| formula | symmetry | system | method | computed smallest direct gap [eV] | experimental value |
|---|---|---|---|---|---|
| cesium hexaiodotellurate(IV) | Fm-3m | at the r2SCAN+rVV10 geometry | G0W0@HSE06 | 2.91 | - |
| Nowotny–Juza lithium zinc phosphide | - | - | PBE0 | 3.16 | - |
| α-bismuth sesquioxide | - | - | r2SCAN, corrected for spin-orbit coupling | 2.63 | Bi2O3 (β, tetragonal, P-421c): band gap 2.58 eV |
| tetragonal ADA (monoammonium arsenate) | - | - | B3LYP | 6.47 | - |
| KInS2 | C2/c | on the r2SCAN+rVV10 structure | evGW0 | 4.13 | - |
| CaZn2P2 | P-3m1 | - | DFT-HSE06 | 1.88 | - |
| sulvanite copper niobium selenide | P-43m | single point on the r2SCAN geometry | mBJ | 1.86 | smallest direct gap 2.45 eV (powder, optical absorption) |
| B3 aluminium antimonide | - | - | HSEsol | 2.36 | smallest direct gap 2.22 eV (300 K) |
| iron(II) orthosilicate | Pnma | - | rVV10 | 0.09 | - |
| Mn2Al3Si3O11(OH)3 | P21/m | - | B3LYP | 5.42 | - |
| ferberite (ferrous tungstate) | P2/c | geometry: r2SCAN+U | mBJ | 1.77 | - |
| pyrite-type osmium(IV) sulfide | - | - | SCAN | 0.49 | - |